Computed values

Within PET-MAD-S 1.6 (machine-learned potential), NbTi2Si2Ge [P2/m] is found to have a G_VRH of 50.54 GPa, an isotropic Young's modulus in the Voigt–Reuss–Hill (VRH) scheme of 133.7 GPa, a Hill-averaged Poisson ratio of 0.323, a polycrystalline longitudinal sound velocity of 5.840 km/s, a transverse acoustic velocity vT in polycrystalline form of 2.987 km/s and an elastic-constant Debye temperature TD of 399.5 K.
In the lab, GaN (P63mc) shows a shear modulus of 123 GPa (isotropic average of measured elastic constants) and a Young's modulus of 308 GPa (single crystal). rock-salt gallium(III) nitride [Fm-3m] was studied in MS2, where its G_VRH equals 157.1 GPa, its isotropic Young's modulus in the Voigt–Reuss–Hill (VRH) scheme equals 388.6 GPa, its c11 equals 394.1 GPa, its c12 equals 172.7 GPa and its c44 equals 198.5 GPa.